Computed values

Ba2Mg3Hf2Co2 in P2/m | PET-OMat-S (machine-learned potential) | GH: 19.77 GPa | E_VRH: 50.89 GPa | maximum phonon frequency at Γ (simulation cell): 219.3 cm-1 | Poisson's ratio νH in the Hill approximation: 0.287 | longitudinal acoustic velocity (polycrystalline average): 3.309 km s⁻¹ | isotropic aggregate VS: 1.808 km s⁻¹
ordered Cd0.5Hg0.5Te in P-4m2 | PET-OMAD-S (machine-learned potential) | GH: 11.15 GPa | E_VRH: 30.54 GPa | formation energy referenced to the F-43m phases of HgTe and CdTe: 3.392 meV/atom | Poisson's ratio νH in the Hill approximation: 0.370 | longitudinal acoustic velocity (polycrystalline average): 2.809 km s⁻¹ | isotropic aggregate VS: 1.276 km s⁻¹
Ga2Al4P2SbAs3 in P1 | MACE-MPA-0+D3(BJ) (machine-learned potential) | GH: 36.46 GPa | E_VRH: 95.43 GPa | maximum phonon frequency at Γ (simulation cell): 409.8 cm-1 | formation energy referenced to the Cm phases of GaAl2PAs2 and GaAl2PSb2: 3.154 meV/atom | Poisson's ratio νH in the Hill approximation: 0.309 | empirical Vickers hardness estimate: 5.505 GPa
zinc-blende CdTe in F-43m | PBE+D4 | GH: 12.53 GPa | E_VRH: 34.00 GPa | elastic modulus C11: 49.27 GPa | elastic modulus C12: 34.78 GPa | elastic modulus C44: 18.07 GPa | Poisson's ratio νH in the Hill approximation: 0.357 [measured: shear modulus = 13.9 GPa (polycrystal), Young's modulus = 36.5 GPa (polycrystal, 298 K, hot-pressed), C11 = 55.7 GPa (zincblende, 77 K), C12 = 37.4 GPa (single crystal, 300 K), C44 = 20.4 GPa (cubic), Poisson's ratio = 0.41 (zincblende)]
La3Y3Nb2O14 in Pm | SevenNet-0 (machine-learned potential) | GH: 64.66 GPa | E_VRH: 160.9 GPa | maximum phonon frequency at Γ (simulation cell): 785.6 cm-1 | Poisson's ratio νH in the Hill approximation: 0.244 | longitudinal acoustic velocity (polycrystalline average): 5.780 km s⁻¹ | isotropic aggregate VS: 3.363 km s⁻¹
In2GaAlP4 in Cm | PET-OMAD-S (machine-learned potential) | GH: 35.08 GPa | E_VRH: 90.56 GPa | Poisson's ratio νH in the Hill approximation: 0.291 | empirical Vickers hardness estimate: 5.297 GPa | longitudinal acoustic velocity (polycrystalline average): 5.374 km s⁻¹ | isotropic aggregate VS: 2.918 km s⁻¹
ordered Cd0.625Hg0.25Zn0.125Se in Cm | PET-OMat-S (machine-learned potential) | GH: 15.61 GPa | E_VRH: 41.93 GPa | Poisson's ratio νH in the Hill approximation: 0.343
cubic GaP | DFT-LDA | GH: 56.40 GPa | E_VRH: 140.0 GPa | elastic modulus C11: 143.0 GPa | elastic modulus C12: 63.55 GPa | elastic modulus C44: 71.33 GPa | Poisson's ratio νH in the Hill approximation: 0.241 [measured: shear modulus = 56.5 GPa, Young's modulus = 140 GPa, C11 = 141.2 GPa (single crystal, 300 K), C12 = 62.03 GPa, C44 = 70 GPa, Poisson's ratio = 0.31 (single crystal)]